Calculated properties

With r²SCAN, we obtain for B19 TiPd (-0.5% uniaxial strain parallel to [001]) a lattice constant a of 4.572 angstrom, a unit cell dimension b of 2.780 angstrom, a lattice parameter c of 4.850 angstrom, a D$_{calc}$ of 8.312 g cm⁻³, a ⟨d$_{NN}$⟩ of 2.726 angstrom and a shortest Ti nearest-neighbour distance of 2.726 angstrom. In the lab, TiPd (Pmma) shows a = 4.55 Å (powder, X-ray diffraction, on the paper's own axes). Calculations on C$_{9}$H$_{8}$BrNO (P$\bar{1}$, No. 2) (pressure: 4 GPa) with r2SCAN+D3(BJ) yield a lattice constant a of 7.004 angstrom, a unit cell dimension b of 7.115 angstrom, a lattice parameter c of 8.671 angstrom, a D$_{calc}$ of 2.208 g cm⁻³, a ⟨d$_{NN}$⟩ of 1.178 angstrom and a shortest C nearest-neighbour distance of 1.077 angstrom. Experimentally, C9H8BrNO (P-1) has a = 7.471, b = 7.526, c = 9.411 Å (298 K, X-ray diffraction, on the paper's own axes). With r²SCAN, we obtain for W$_{3}$Co$_{2}$Al$_{3}$ intermetallic (P$\bar{6}$2m, No. 189) ((11$\bar{2}$0) in-plane biaxial strain of -2.4%) a lattice constant a of 6.899 angstrom, a lattice parameter c of 2.654 angstrom, a D$_{calc}$ of 11.07 g cm⁻³, a ⟨d$_{NN}$⟩ of 2.558 angstrom, a shortest Co nearest-neighbour distance of 2.534 angstrom and a maximum first-shell bond length around cobalt of 2.844 angstrom. With GGA-PBEsol, we obtain for cesium tantalum hydride (CsTaH$_{6}$) (R$\bar{3}$, No. 148) (remark: doubtful) a lattice constant a of 6.746 angstrom and a lattice parameter c of 16.40 angstrom. With GGA-PBEsol, we obtain for Sr$_{2}$SiCN$_{4}$ (C2/m, No. 12) ((001) in-plane biaxial strain of -2.4%) a lattice constant a of 11.04 angstrom, a unit cell dimension b of 3.891 angstrom, a lattice parameter c of 6.832 angstrom, a D$_{calc}$ of 3.158 g cm⁻³, a ⟨d$_{NN}$⟩ of 1.702 angstrom and a shortest C nearest-neighbour distance of 1.240 angstrom. With r²SCAN, we obtain for ZrAu$_{4}$ intermetallic (I4/m, No. 87) ((001) in-plane biaxial strain of -1%) a lattice constant a of 6.562 angstrom, a lattice parameter c of 4.170 angstrom, a D$_{calc}$ of 16.26 g cm⁻³, a ⟨d$_{NN}$⟩ of 2.902 angstrom, a shortest Au nearest-neighbour distance of 2.897 angstrom and a maximum first-shell bond length around gold of 3.001 angstrom. Calculations on indium aluminum antimonide (InAlSb$_{2}$) (R3m, No. 160) ((0001) in-plane biaxial strain of +1%) with r²SCAN yield a lattice constant a of 4.546 angstrom, a lattice parameter c of 21.95 angstrom, a D$_{calc}$ of 4.885 g cm⁻³, a ⟨d$_{NN}$⟩ of 2.724 angstrom, a shortest Al nearest-neighbour distance of 2.671 angstrom and a maximum first-shell bond length around aluminum of 2.745 angstrom. With r²SCAN, we obtain for copper germanide (Cu$_{6}$Ge) (R$\bar{3}$m, No. 166) (pressure: 4 GPa) a lattice constant a of 4.045 angstrom, a lattice parameter c of 17.37 angstrom, a D$_{calc}$ of 9.185 g cm⁻³, a ⟨d$_{NN}$⟩ of 2.451 angstrom, a shortest Ge nearest-neighbour distance of 2.480 angstrom and a maximum first-shell bond length around germanium of 2.487 angstrom. Calculations on C$_{6}$H$_{6}$AlIO$_{2}$ (P$\bar{1}$, No. 2) (pressure: 2 GPa) with HSE06+D3 yield a lattice constant a of 5.104 angstrom, a unit cell dimension b of 7.574 angstrom, a lattice parameter c of 9.521 angstrom, a D$_{calc}$ of 2.495 g cm⁻³, a ⟨d$_{NN}$⟩ of 1.200 angstrom and a shortest Al nearest-neighbour distance of 1.703 angstrom. With GGA-PBEsol, we obtain for Ni$_{2}$AuZn intermetallic (P4/mmm, No. 123) (pressure: 2.5 GPa) a lattice constant a of 3.742 angstrom, a lattice parameter c of 3.568 angstrom, a D$_{calc}$ of 12.62 g cm⁻³, a ⟨d$_{NN}$⟩ of 2.585 angstrom, a shortest Ni nearest-neighbour distance of 2.585 angstrom and a maximum first-shell bond length around nickel of 2.646 angstrom. With r²SCAN, we obtain for Cu$_{2}$SiSe$_{4}$ (I$\bar{4}$2m, No. 121) ((110) in-plane biaxial strain of +0.8%) a lattice constant a of 5.436 angstrom, a lattice parameter c of 10.54 angstrom, a D$_{calc}$ of 5.026 g cm⁻³, a ⟨d$_{NN}$⟩ of 2.315 angstrom, a shortest Si nearest-neighbour distance of 2.290 angstrom and a maximum first-shell bond length around silicon of 2.295 angstrom. Calculations on manganese copper arsenide (MnCu$_{5}$As) (P4/mmm, No. 123) (pressure: 20 GPa) with r²SCAN yield a lattice constant a of 3.543 angstrom, a lattice parameter c of 6.727 angstrom, a D$_{calc}$ of 8.803 g cm⁻³, a ⟨d$_{NN}$⟩ of 2.411 angstrom, a shortest As nearest-neighbour distance of 2.373 angstrom and a maximum first-shell bond length around arsenic of 2.373 angstrom. With r²SCAN, we obtain for Hf2ZrTiN4 (C2/m) a lattice constant a of 10.49 angstrom, a unit cell dimension b of 3.170 angstrom, a lattice parameter c of 5.489 angstrom, a D$_{calc}$ of 10.20 g cm⁻³, a ⟨d$_{NN}$⟩ of 2.205 angstrom and a lattice parameter β (conventional cell) of 99.95 degrees. With r²SCAN, we obtain for cadmium zinc oxide (Cd$_{4}$ZnO$_{5}$) (I4, No. 79) a lattice constant a of 7.315 angstrom, a lattice parameter c of 4.691 angstrom, a D$_{calc}$ of 7.874 g cm⁻³ and a ⟨d$_{NN}$⟩ of 2.215 angstrom. Calculations on beta-PbO (Pbcm) (+1% uniaxial strain along [010]) with r2SCAN+rVV10 yield a lattice constant a of 5.914 angstrom, a unit cell dimension b of 5.557 angstrom, a lattice parameter c of 4.709 angstrom, a D$_{calc}$ of 9.581 g cm⁻³, a ⟨d$_{NN}$⟩ of 2.234 angstrom and a shortest O nearest-neighbour distance of 2.234 angstrom. Experimentally, PbO (Pbcm) has a = 5.489, b = 5.891, c = 4.775 Å (diffraction, on the paper's own axes). Experimentally, unstrained PbO (massicot, Pbcm) has a density of 9.4 g/cm³ (powder, pigment). Calculations on dysprosium vanadium carbide (Dy$_{3}$V$_{13}$C$_{2}$) (P6/mmm, No. 191) with GGA-PBE yield a lattice constant a of 5.428 angstrom and a lattice parameter c of 10.82 angstrom. Calculations on La$_{3}$Mg$_{4}$Y intermetallic (P4/mmm, No. 123) with GGA-PBEsol yield a lattice constant a of 3.863 angstrom, a lattice parameter c of 15.53 angstrom, a D$_{calc}$ of 4.319 g cm⁻³ and a ⟨d$_{NN}$⟩ of 3.334 angstrom. With rVV10, we obtain for C$_{22}$H$_{18}$O$_{2}$ (P$\bar{1}$, No. 2) (pressure: 4 GPa) a lattice constant a of 7.776 angstrom, a unit cell dimension b of 9.003 angstrom, a lattice parameter c of 9.661 angstrom, a D$_{calc}$ of 1.627 g cm⁻³, a ⟨d$_{NN}$⟩ of 1.144 angstrom and a shortest C nearest-neighbour distance of 1.080 angstrom. Experiment gives C22H18O2 (P-1) a = 8.128, b = 9.465, c = 10.758 Å (single crystal, 100 K, single-crystal X-ray diffraction, on the paper's own axes). Calculations on copper indium sulfide (Cu$_{3}$InS$_{6}$) (Cmmm, No. 65) with GGA-PBEsol yield a lattice constant a of 8.952 angstrom, a unit cell dimension b of 10.62 angstrom, a lattice parameter c of 3.741 angstrom, a D$_{calc}$ of 4.651 g cm⁻³ and a ⟨d$_{NN}$⟩ of 2.320 angstrom. With r²SCAN, we obtain for calcium platinum rhodium silicide (Ca$_{2}$PtRhSi$_{2}$) (P2$_{1}$/m, No. 11) ((001) in-plane biaxial strain of +1.5%) a lattice constant a of 7.359 angstrom, a unit cell dimension b of 4.108 angstrom, a lattice parameter c of 8.023 angstrom, a D$_{calc}$ of 5.947 g cm⁻³, a ⟨d$_{NN}$⟩ of 2.630 angstrom and a shortest Pt nearest-neighbour distance of 2.459 angstrom. Calculations on C$_{28}$H$_{30}$O$_{2}$S$_{2}$ (P$\bar{1}$, No. 2) (pressure: 1.5 GPa) with r2SCAN+D3(BJ) yield a lattice constant a of 4.755 angstrom, a unit cell dimension b of 7.591 angstrom, a lattice parameter c of 14.69 angstrom, a D$_{calc}$ of 1.472 g cm⁻³, a ⟨d$_{NN}$⟩ of 1.165 angstrom and a shortest S nearest-neighbour distance of 1.695 angstrom. When C28H30O2S2 (P-1) is measured, a = 5.118, b = 7.873, c = 15.815 Å (single crystal, 293 K, single-crystal X-ray diffraction, on the paper's own axes). Calculations on lithium manganese zirconium selenide (Li$_{2}$MnZrSe$_{4}$) (P2/m, No. 10) (alternating spin-up and spin-down (001) planes) with r²SCAN yield a lattice constant a of 6.676 angstrom, a unit cell dimension b of 3.848 angstrom, a lattice parameter c of 6.745 angstrom, a D$_{calc}$ of 4.830 g cm⁻³ and a ⟨d$_{NN}$⟩ of 2.704 angstrom. With GGA-PBEsol, we obtain for C15 NpRu$_{2}$ a lattice constant a of 7.351 angstrom, a D$_{calc}$ of 14.69 g cm⁻³ and a ⟨d$_{NN}$⟩ of 2.749 angstrom. Measurements on it find a = 7.446 Å (cubic Laves phase (MgCu2 type)). With r²SCAN, we obtain for KAsS3 (Immm) a lattice constant a of 7.041 angstrom, a unit cell dimension b of 8.383 angstrom, a lattice parameter c of 9.492 angstrom, a D$_{calc}$ of 2.492 g cm⁻³ and a ⟨d$_{NN}$⟩ of 2.405 angstrom.